With HSEsol, we obtain for CaCl2-type CaBr$_{2}$ (Pnnm) a theoretical band gap E$_{g}$ of 5.8 eV.
Calculations on hexagonal TaSi$_{2}$ with HSE06+D3 yield a total magnetic moment per atom of 0.0 μB per atom.
With r2SCAN+rVV10, we obtain for K6 P5 S20 Yb3 (C2/c) a V/N of 28 Å³/atom.
With r2SCAN+D3, we obtain for rock-salt EuS (Fm-3m) a V/N of 25 Å³/atom. In the lab, it shows a volume of 26.58 Å³/atom (diffraction).
With rev-vdW-DF2, we obtain for Cu1 In1 Te2 (I$\bar{4}$2d) an E$_{f}$ of -0.2 eV atom⁻¹. Experiment gives Cu1 In1 Te2 (I-42d) a formation enthalpy of -107.1 kJ/mol.
With r2SCAN0, we obtain for K4 Nb6 O17 (Pna2$_{1}$) a theoretical band gap E$_{g}$ of 5.5 eV. Experiment gives it a band gap of 3.3 eV.
With HSE06 with spin-orbit coupling, we obtain for matlockite-type BiOBr (after r2SCAN+rVV10 structural relaxation) a theoretical smallest valence-to-conduction band separation at the same k-point of 2.88 eV. Experiment gives it a smallest direct gap of 3.0 eV (293 K, optical absorption).
Calculations on As2 Cu1 O4 (P4$_{2}$/mbc) with PBE+D3 (remark: the highest of several in any direction) yield an ω$_{LO}$(Γ) of 725 1/cm.
Calculations on Cr1 Ge2 Li1 O6 (P2$_{1}$/c) with PBE+U yield a spin magnetic moment of Cr of 2.42 μB. When it is measured, the ordered moment is 2.33 μB (for Cr).
Calculations on Ba3 Ho2 P4 S16 (Pbcn) (geometry optimized with r2SCAN) with r2SCAN0 (remark: 4f levels left out) yield a theoretical band gap E$_{g}$ of 4.3 eV.
Calculations on rock salt CaS with HSE06+D3 yield an ε$_{∞}$ of 4.54.
Calculations on Ba4 Ga4 Se12 Sn1 (P$\bar{4}$2$_{1}$c) with revPBE+D3 yield a V/N of 28 Å³/atom. As measured, Ba4 Ga4 Se12 Sn1 (P-421c) has a volume of 28.69 Å³/atom (153 K, diffraction).